elemental manganese (space group Fm-3m, No. 225) was studied in DFT (PBE), where its volume equals 10.7 Å³/atom. In experiments on Mn (I-43m), the volume is 12.20 Å³/atom (diffraction). Within DFT (LDA), V3B4 (vanadium boride) (space group Immm, No. 71) (+1.6% (001) biaxial strain) is found to have a density of states within about 0.2 eV of the Fermi level of 0.407 states/eV per atom, an energy relative to the unstrained cell of 9.264 meV/atom and a mean in-plane stress, positive in tension of 10.86 GPa.